Calculated properties

Compound, Space group, Case, expt., Method, Remark, Result
ordered Ge1.5Si1.5N4, Imm2, "ε = +2.25% along [100], all other strain components zero", -, PBE, -, average electron effective mass 0.38 mₑ
TaW2Mo2C5, P-6m2, P-6m2 atomic arrangement with 7% mixed pairs, -, LDA, -, density of states N(E) averaged over approximately EF ± 0.4 eV 0.297 states/eV per atom
TiIrCoNi, Pmmm, -, -, TPSS, -, ΔHf -0.5 eV/atom
cubic titania, Fm-3m, -, "TiO2 (phase not stated): shear modulus = 111 GPa, Young's modulus = 288 GPa (polycrystal, 298 K)", LAK, -, Voigt–Reuss–Hill shear modulus 115.6 GPa; Hill Young's modulus EH 306.1 GPa; C11 685.2 GPa; C12 91.03 GPa; C44 53.88 GPa
O3-type sodium chromium disulfide, -, -, -, r2SCAN, -, min. optical phonon freq. at Γ (imag. as negative) 149.2 cm^-1
Ga2AlAs3, P3m1, (0001) in-plane biaxial strain of -1.2%, -, GLLB-SC, -, mh* (harmonic average over directions) 0.194 mₑ
Mg2FeRhNi4C2, I4/mmm, -, -, PET-OMat-S (machine-learned potential), without LO-TO splitting, maximum zone-center phonon frequency (no LO-TO splitting) 779 cm^-1
LaCuOS (lanthanum copper oxysulfide), P4/nmm, (001) in-plane biaxial strain of -2%, unstrained LaCuOS (P4/nmm): volume = 17.00 Å³/atom (diffraction), PBEsol, -, atomic volume 16 A^3/atom
ZrSiC2, P6_3mc, -, -, PBEsol, -, mh* (harmonic average over directions) 0.201 mₑ
beta-magnesium dichloride, -, -, "MgCl2 (hexagonal): refractive index = 1.59 (at 589 nm, lower of two listed values)", PBE+D3(BJ), -, min. optical phonon freq. at Γ (imag. as negative) 158.4 cm^-1; one-third of the trace of the high-frequency dielectric tensor 2.899; long-wavelength refractive index n∞ averaged over polarisation directions 1.703; birefringence (ne − no) -0.082
Sn3P4, P63/m, -, -, PET-MAD-S 1.6 (machine-learned potential), -, C44 16.32 GPa
TiC, P63mc, -, -, PET-OMAD-S (machine-learned potential), without LO-TO splitting, maximum zone-center phonon frequency (no LO-TO splitting) 788 cm^-1
double perovskite Ba2ZnOsO6, -, at a pressure of 3 GPa, -, WC, -, density of states N(E) averaged over approximately EF ± 0.2 eV 0.483 states/eV per atom; spin polarisation of the electronic states near the Fermi level 75.23 %; largest local spin magnetic moment μ_spin 1.091 μ_B
LaCuSTe, P21/c, -1.5% biaxial strain in the (010) plane, -, PBEsol, doubtful: the gap is so narrow that the bands may be inverted, average electron effective mass 0.24 mₑ
NaMnF3 (sodium manganese trifluoride), Pm-3m, -, -, PBE, not the ground state; without LO-TO splitting, maximum zone-center phonon frequency (no LO-TO splitting) 403 cm^-1
hexagonal zinc telluride, P6_3mc, (0001) in-plane biaxial strain of +1.6%, unstrained ZnTe (P63mc): volume = 27.59 Å³/atom (diffraction), bond-order (force field), -, atomic volume 28 A^3/atom
Ni (nickel), -, AFM stacking of FM (001) layers, Ni (Fm-3m): density = 8.9 g/cm³ (fibre), PBE, -, ρ 9.006 g/cm³; mean NN distance 2.481 Å
GaBP2, R3m, "+1.6% (0001) biaxial strain, out-of-plane dimension fixed", -, PBE, -, min. optical phonon freq. at Γ (imag. as negative) 130.4 cm^-1
TiNb3Co8, P-4m2, -, -, PET-OMat-S (machine-learned potential), -, ΔHf -0.2 eV/atom
MnCoB2, I-4m2, -, "Co0.5Mn0.5B (alloy, Pnma): saturation moment per atom = 0.4245 μB (VSM)", LDA, -, magnetic moment per atom 0.3 μB/atom
ilmenite-type MnNiO3, -, +3% axial strain in the [1-100] direction, -, PBE, not the ground state, atomic volume 10 A^3/atom
Mg5ZnO6, C2/m, +1.2% biaxial strain in the (001) plane, -, PBEsol, -, calculated bandgap 3.4 eV
NdSH, P4/nmm, -, -, SevenNet-0 (machine-learned potential), -, C44 46.96 GPa; VRH Poisson's ratio 0.299; isotropic aggregate VP 5.082 km/s; shear sound speed (polycrystalline) 2.723 km/s; Debye characteristic temperature from elastic data 349.6 K
VTaNbC3, I4mm, -, -, SevenNet-l3i5 (machine-learned potential), -, bulk modulus K 339 GPa
SbTaN2O, Fmmm, -, -, PBE, -, average electron effective mass 0.22 mₑ
w-boron nitride, P6_3mc, (11-20) in-plane biaxial strain of -1.6%, -, PET-OMAD-S (machine-learned potential), -, "E(ε) − E(0) 9.555 meV per atom; average in-plane normal stress (+ tensile, − compressive) -16.73 GPa"
Re2OsB2, P4/mbm, -, -, r²SCAN+rVV10, doubtful: it includes the strain energy of another functional's geometry, ΔHf -0.1 eV/atom
CdSiN2, R3m, -, -, PBE, doubtful: it includes the strain energy of another functional's geometry, ΔHf 0.0 eV/atom
InTe (indium monotelluride), R3m, -, InTe (I4/mcm): bulk modulus = 28.7 GPa (high-pressure diffraction), PET-OMat-S+D3(BJ) (machine-learned potential), -, bulk modulus K 24 GPa
WReO6, P4/mmm, same cell size and shape as WMoO6, -, PBE, -, mean NN distance 1.902 Å; average of the 6 shortest interatomic distances from the Re site 1.903 Å
KF, Fm-3m, "+2% uniaxial strain along [001], other dimensions held", unstrained KF (Fm-3m): static permittivity = 5.46 (tabulated), r²SCAN+D3(BJ)-ATM, -, static dielectric constant 6
CoPt2Ni2Si4, P3m1, "+1% uniaxial strain along [0001], other dimensions held", -, PBE, -, mean NN distance 2.314 Å; shortest bond length from Si to its first coordination sphere 2.215 Å; maximum first-shell bond length around silicon 2.671 Å